HSE06 with spin-orbit coupling where it matters, over all directions run on CaHgO2 (R-3m) finished: electron effective mass = 0.69 m_e
DFT (r2SCAN) run on La2Pd4Cu3(1 5 1) surface (Cmce) finished: surface energy = 1.22 J/m2
DFT (r2SCAN) run on SrMg2Zn3 (P6/mmm) finished: density = 4.33 g/cm³, energy above competing phases = 40 meV/atom, cohesive energy = 1.76 eV/atom, states at Fermi level = 0.41 per eV per atom
r2SCAN+DMFT at 600 K with no U on the anions and a fixed double counting run on calcium nickel nitride (CaNiN) (P4_2/mmc), double counting: fixed, bands: r2scan, kelvin: 600, wavelength: 633 finished: paramagnet's gap in DMFT's optics = 0.0 eV, reflectance at 633 nm by DMFT = 31 %, absorption coefficient at 633 nm by DMFT = 24.4 per μm, weight of the conductivity under 0.5 eV by DMFT, as a share of the bands' = 81 %, solar absorptance of a metal's flat surface by DMFT = 59 %, daylight transmittance of a metal's 10 nm film by DMFT = 61.7 %
Boltzmann equation in r2SCAN, with Hg's mass set to 24.3 run on ordered HgGeAs0.5P1.5 (C2), temperature: 300, mass of: Hg, mass: 24.3 (remark: without scattering by electrons) finished: lattice thermal conductivity along b at 300 K by the Boltzmann equation in r2SCAN, with one element's mass changed = 6.41 W/(m K), lattice thermal conductivity along c at 300 K by the Boltzmann equation in r2SCAN, with one element's mass changed = 7.01 W/(m K)
DFT (r2SCAN) run on Ca3Ga2N4(0 1 0) surface (C2/c) finished: surface energy = 1.14 J/m2
HSEsol run on Cu3TaTe4 (P-43m) finished: formation energy = -0.37 eV/atom
r2SCAN+rVV10 run on Sn4Sb2P (R-3m) finished: bulk modulus = 51 GPa
hybrid DFT (HSE06) run on PtTeO4 (P4_2/m) finished: lattice thermal conductivity along a at 300 K by the Boltzmann equation in HSE06 = 5.22 W/(m K), lattice thermal conductivity along b at 300 K by the Boltzmann equation in HSE06 = 5.22 W/(m K), lattice thermal conductivity along c at 300 K by the Boltzmann equation in HSE06 = 6.80 W/(m K), free path beyond which half of the heat is carried at 300 K by the Boltzmann equation in HSE06 = 31.2 nm, mean lattice thermal conductivity with one isotope of each element at 300 K by the Boltzmann equation in HSE06 = 5.78 W/(m K), share of the heat-carrying phonons' scattering that is by four-phonon collisions at 300 K by the Boltzmann equation in HSE06 = 22.9 %
DFT (r2SCAN) run on Sc5Zr3N8 (R-3m) finished: density = 5.45 g/cm³, energy above competing phases = 3 meV/atom, cohesive energy = 6.85 eV/atom, states at Fermi level = 0.21 per eV per atom
DFT (PBEsol) run on SrNiIn4 (Cmcm) finished: density = 7.35 g/cm³, energy above competing phases = -6 meV/atom, states at Fermi level = 0.39 per eV per atom
r2SCAN+U run on sarcopside-type Ni3(PO4)2 (P21/c) finished: computed band gap = 3.91 eV [measured: band gap = 4.74 eV (powder, diffuse reflectance)]